First-principles data

* Cd4Hg2S5Te (space group P3m1): PET-MAD-S 1.6+D3(BJ) (machine-learned potential) C44 11.41 GPa, Voigt-Reuss-Hill Poisson ratio ν<sub>VRH</sub> 0.389, longitudinal sound velocity v<sub>l</sub> (polycrystalline) 3.541 km/s, aggregate shear-wave velocity V<sub>S</sub> 1.507 km/s, Debye characteristic temperature from elastic data 169.9 K
* In<sub>5</sub>BN<sub>6</sub> (space group P31m): DFT-PBEsol C44 63.51 GPa, Voigt-Reuss-Hill Poisson ratio ν<sub>VRH</sub> 0.308, longitudinal sound velocity v<sub>l</sub> (polycrystalline) 6.002 km/s, aggregate shear-wave velocity V<sub>S</sub> 3.159 km/s, Debye characteristic temperature from elastic data 443.4 K
* MoNb<sub>2</sub>V<sub>2</sub>C<sub>5</sub> (space group R-3m): MACE-MPA-0 (machine-learned potential) C44 208.5 GPa, Voigt-Reuss-Hill Poisson ratio ν<sub>VRH</sub> 0.281, longitudinal sound velocity v<sub>l</sub> (polycrystalline) 8.704 km/s, aggregate shear-wave velocity V<sub>S</sub> 4.800 km/s, Debye characteristic temperature from elastic data 732.6 K
* AlGa<sub>3</sub>In<sub>4</sub>N<sub>8</sub> (space group P-4): PET-MAD-S 1.6 (machine-learned potential) C44 114.3 GPa, Voigt-Reuss-Hill Poisson ratio ν<sub>VRH</sub> 0.290, Vickers hardness predicted by an empirical model 12.08 GPa, longitudinal sound velocity v<sub>l</sub> (polycrystalline) 6.530 km/s, aggregate shear-wave velocity V<sub>S</sub> 3.550 km/s, Debye characteristic temperature from elastic data 498.8 K
* AlNi<sub>2</sub>W (space group Fm-3m): DFT-PBEsol C44 115.5 GPa, Voigt-Reuss-Hill Poisson ratio ν<sub>VRH</sub> 0.392
* TaAs<sub>2</sub> (space group I4/mmm): MACE-MPA-0 (machine-learned potential) C44 88.41 GPa, Voigt-Reuss-Hill Poisson ratio ν<sub>VRH</sub> 0.241, longitudinal sound velocity v<sub>l</sub> (polycrystalline) 5.137 km/s, aggregate shear-wave velocity V<sub>S</sub> 3.002 km/s, Debye characteristic temperature from elastic data 385.6 K
* BeLiP (space group P4/nmm): PET-OMat-S (machine-learned potential) C44 42.62 GPa, Voigt-Reuss-Hill Poisson ratio ν<sub>VRH</sub> 0.192, longitudinal sound velocity v<sub>l</sub> (polycrystalline) 7.742 km/s, aggregate shear-wave velocity V<sub>S</sub> 4.778 km/s, Debye characteristic temperature from elastic data 667.4 K
* Hg<sub>2</sub>Cd<sub>4</sub>S<sub>3</sub>Se<sub>3</sub> (space group P3m1): MACE-MPA-0 (machine-learned potential) C44 11.66 GPa, Voigt-Reuss-Hill Poisson ratio ν<sub>VRH</sub> 0.360, longitudinal sound velocity v<sub>l</sub> (polycrystalline) 3.274 km/s, aggregate shear-wave velocity V<sub>S</sub> 1.531 km/s, Debye characteristic temperature from elastic data 168.0 K
* CuPt-ordered Ga2PAs (space group R3m): PET-MAD-S 1.6 (machine-learned potential) C44 39.14 GPa, Voigt-Reuss-Hill Poisson ratio ν<sub>VRH</sub> 0.236, Vickers hardness predicted by an empirical model 6.732 GPa, longitudinal sound velocity v<sub>l</sub> (polycrystalline) 5.220 km/s, aggregate shear-wave velocity V<sub>S</sub> 3.067 km/s, Debye characteristic temperature from elastic data 364.1 K
* Sr2HfNbO6 (space group P4/mmm): SevenNet-0 (machine-learned potential) C44 54.35 GPa, Voigt-Reuss-Hill Poisson ratio ν<sub>VRH</sub> 0.305, longitudinal sound velocity v<sub>l</sub> (polycrystalline) 6.309 km/s, aggregate shear-wave velocity V<sub>S</sub> 3.339 km/s, Debye characteristic temperature from elastic data 461.4 K
* LuTaP2Cl2 (space group R-3m): PET-OMat-S (machine-learned potential) C44 24.83 GPa
* GaB<sub>4</sub>P<sub>4</sub>As (space group R3m): SevenNet-0 (machine-learned potential) C44 44.40 GPa, Voigt-Reuss-Hill Poisson ratio ν<sub>VRH</sub> 0.326, Vickers hardness predicted by an empirical model 7.381 GPa, longitudinal sound velocity v<sub>l</sub> (polycrystalline) 7.063 km/s, aggregate shear-wave velocity V<sub>S</sub> 3.588 km/s, Debye characteristic temperature from elastic data 501.1 K
* HfMg<sub>4</sub>N<sub>4</sub> (space group P-43m): DFT-PBE C44 71.73 GPa, Voigt-Reuss-Hill Poisson ratio ν<sub>VRH</sub> 0.260, longitudinal sound velocity v<sub>l</sub> (polycrystalline) 7.056 km/s, aggregate shear-wave velocity V<sub>S</sub> 4.018 km/s, Debye characteristic temperature from elastic data 562.1 K
* MgHg<sub>2</sub>SeTe<sub>2</sub> (space group I-4m2): SevenNet-l3i5 (machine-learned potential) C44 17.83 GPa
* Sc<sub>2</sub>InN<sub>3</sub> (space group P-3m1): MACE-MPA-0 (machine-learned potential) C44 89.22 GPa
* Mo<sub>2</sub>WNbSi<sub>8</sub> (space group I-4m2): PET-OMAD-S (machine-learned potential) C44 155.3 GPa
* Au2O3Cl (space group R-3m): SevenNet-0 (machine-learned potential) C44 9.39 GPa
* AlGa<sub>2</sub>ScN<sub>4</sub> (space group P-42m): PET-MAD-S 1.6 (machine-learned potential) C44 119.6 GPa
* Zn<sub>3</sub>HgTe<sub>4</sub> (space group P3m1): PET-OMAD-S (machine-learned potential) C44 16.00 GPa, Voigt-Reuss-Hill Poisson ratio ν<sub>VRH</sub> 0.322, longitudinal sound velocity v<sub>l</sub> (polycrystalline) 3.325 km/s, aggregate shear-wave velocity V<sub>S</sub> 1.704 km/s, Debye characteristic temperature from elastic data 183.7 K
* Co<sub>2</sub>FeCrP<sub>2</sub> (space group P-62m): PET-OMat-S (machine-learned potential) C44 113.2 GPa
* Ga<sub>5</sub>AlAs<sub>5</sub>Bi (space group P3m1): DFT-PBEsol (remark: doubtful) C44 27.73 GPa, Voigt-Reuss-Hill Poisson ratio ν<sub>VRH</sub> 0.328, longitudinal sound velocity v<sub>l</sub> (polycrystalline) 4.161 km/s, aggregate shear-wave velocity V<sub>S</sub> 2.105 km/s, Debye characteristic temperature from elastic data 243.3 K
* Ni<sub>6</sub>FeMn (space group P4/mmm): MACE-MPA-0 (machine-learned potential) C44 129.6 GPa
* InTlZnO<sub>4</sub> (space group R3m): SevenNet-l3i5+D3(BJ) (machine-learned potential) C44 38.81 GPa, Voigt-Reuss-Hill Poisson ratio ν<sub>VRH</sub> 0.375, longitudinal sound velocity v<sub>l</sub> (polycrystalline) 4.793 km/s, aggregate shear-wave velocity V<sub>S</sub> 2.140 km/s, Debye characteristic temperature from elastic data 298.7 K
* ZnAu<sub>3</sub>Mg<sub>2</sub> (space group R-3m): MACE-MPA-0 (machine-learned potential) C44 20.70 GPa
* hcp Pb: PET-OMat-S (machine-learned potential) C44 5.07 GPa, Voigt-Reuss-Hill Poisson ratio ν<sub>VRH</sub> 0.422, longitudinal sound velocity v<sub>l</sub> (polycrystalline) 2.144 km/s, aggregate shear-wave velocity V<sub>S</sub> 0.788 km/s, Debye characteristic temperature from elastic data 83.50 K; vs measured: Pb (Fm-3m): Poisson's ratio 0.441 (291 K), longitudinal speed of sound 1960 m/s (bulk material), transverse speed of sound 700 m/s (rolled); Pb (fcc, Fm-3m): Debye temperature 88 K (298 K)
* Cd<sub>4</sub>PbS<sub>5</sub> (space group I4/mmm): PET-MAD-S 1.6 (machine-learned potential) C44 30.01 GPa, Voigt-Reuss-Hill Poisson ratio ν<sub>VRH</sub> 0.296, longitudinal sound velocity v<sub>l</sub> (polycrystalline) 4.246 km/s, aggregate shear-wave velocity V<sub>S</sub> 2.284 km/s, Debye characteristic temperature from elastic data 272.8 K
* LiNaS<sub>2</sub> (space group P6<sub>3</sub>/mmc): SevenNet-l3i5+D3(BJ) (machine-learned potential) C44 0.41 GPa
* AlGaAsSb (space group R3m): PET-OMat-S (machine-learned potential) C44 28.25 GPa
* Ga<sub>2</sub>InSb<sub>3</sub> (space group P3m1): PET-OMAD-S (machine-learned potential) C44 19.63 GPa
* Al<sub>2</sub>CuNi (space group P4/mmm): PET-OMat-S (machine-learned potential) C44 100.3 GPa, Voigt-Reuss-Hill Poisson ratio ν<sub>VRH</sub> 0.321, longitudinal sound velocity v<sub>l</sub> (polycrystalline) 6.030 km/s, aggregate shear-wave velocity V<sub>S</sub> 3.098 km/s, Debye characteristic temperature from elastic data 444.1 K
* TiMoN2 (space group P-6m2): PET-OMAD-S (machine-learned potential) C44 76.74 GPa, Voigt-Reuss-Hill Poisson ratio ν<sub>VRH</sub> 0.355, longitudinal sound velocity v<sub>l</sub> (polycrystalline) 7.513 km/s, aggregate shear-wave velocity V<sub>S</sub> 3.565 km/s, Debye characteristic temperature from elastic data 534.7 K
* wurtzite InSb (space group P63mc): DFT (LDA) C44 17.84 GPa, Voigt-Reuss-Hill Poisson ratio ν<sub>VRH</sub> 0.296, Vickers hardness predicted by an empirical model 3.292 GPa, longitudinal sound velocity v<sub>l</sub> (polycrystalline) 3.598 km/s, aggregate shear-wave velocity V<sub>S</sub> 1.935 km/s, Debye characteristic temperature from elastic data 199.1 K; vs measured: InSb (F-43m): Poisson's ratio 0.298 (isotropic average of measured elastic constants), longitudinal speed of sound 3.4 km/s, transverse speed of sound 1.91 km/s (293 K), Debye temperature 200 K (calorimetric, limit at 0 K); InSb (sphalerite, F-43m): Knoop hardness 2.2 GPa (25 g load)